First-principles data

| crystal | space group | case | experimental value | functional | remark | result |
|---|---|---|---|---|---|---|
| Cu2ZnGeTe4 | I-4 | - | - | r²SCAN | - | volume per atom 27.2 Å³ per atom |
| Rb6OTe2 | Fm-3m | fixed Cs6OTe2 cell | - | r²SCAN | - | average nearest-neighbour interatomic distance 2.989 angstrom; Rb-site bond distance averaged over the first neighbor shell 2.672 angstrom |
| MgCdSSe | P3m1 | (0001)-plane biaxial strain: -1% | - | PBEsol+D3 | - | calculated bandgap energy 1.56 eV |
| Ti2RuRh | Fm-3m | - | - | WC | - | calculated bandgap energy 0.00 eV |
| VTiSiC3 | P3m1 | +2.4% shear, axes [11-20] and [1-100] | - | r²SCAN | without LO-TO splitting | highest-frequency Γ mode without LO–TO splitting 791 cm-1 |
| Sc3Zn2Ga | P-3m1 | (0001)-plane biaxial strain: -0.8% | - | PET-OMat-S (machine-learned potential) | without LO-TO splitting | highest-frequency Γ mode without LO–TO splitting 235 cm-1 |
| AgPt5 | P4/mmm | - | - | r²SCAN | - | room-temperature resistivity 16.5 μΩ cm |
| TiRu2RhAl2 | Cmmm | under uniaxial strain of +1.2% in the [010] direction | - | GGA-PBEsol | - | volume per atom 13.6 Å³ per atom |
| In4AlN5 | Imm2 | - | - | GGA-PBEsol | - | lowest zone-center optical phonon frequency (negative if imaginary) 77.48 cm-1 |
| Hf2Rh | P-3m1 | - | - | MS1 | - | electronic density of states near the Fermi level (within about 0.2 eV) 1.319 states/eV per atom |
| Pb2CdTeO6 | Fm-3m | - | - | GGA-PBEsol | - | calculated minimum direct band gap 1.580 eV |
| GaSc2In3N6 | P3m1 | - | - | r²SCAN | without LO-TO splitting | highest-frequency Γ mode without LO–TO splitting 641 cm-1 |
| CaMg2As2 | P-3m1 | - | volume 23.26 Å³/atom (diffraction) | r²SCAN | - | volume per atom 23.3 Å³ per atom |
| Hf2PtSi2 | Immm | - | - | GGA-PBEsol | - | lowest zone-center optical phonon frequency (negative if imaginary) 107.2 cm-1 |
| Al3B2P4Sb | R3m | - | - | N12 | - | volume per atom 17.0 Å³ per atom |
| ZnSnAsSb | Cc | - | - | HSE | - | enthalpy of formation -0.18 eV atom⁻¹ |